Simulation summary

GGA-PBEsol gives InGa4AlP6 (R3) (-1% biaxial strain in the (0001) plane) a cell volume per atom of 20.6 A^3/atom.
GFN1-xTB (tight binding) gives GeSi4C4Sn (P3m1) (-1.6% biaxial strain in the (11-20) plane) a cell volume per atom of 13.1 A^3/atom.
GGA-PBE predicts that Ge₂HfO₈Zr (No. 119) has a cell volume per atom of 12.1 A^3/atom.
DFT-LDA predicts that AlN has a cell volume per atom of 10.3 A^3/atom. Experiment gives it a volume of 10.43 Å³/atom (diffraction).
GGA-PBEsol gives F₆Fe₂LiNa (No. 38) (-1% uniaxial deformation along [001]) a cell volume per atom of 10.6 A^3/atom.
PET-OMat-S (machine-learned potential) predicts that Li₃PS₄ (No. 121) (-2% uniaxial deformation along [110]) has a cell volume per atom of 19.7 A^3/atom.
GGA-PBEsol predicts that C₃HfNbTa (No. 156) has a cell volume per atom of 11.4 A^3/atom.
PBE+D3(BJ) gives Bi₂GeI₂ (No. 166) (-2.4% (0001) biaxial strain) a cell volume per atom of 32.5 A^3/atom.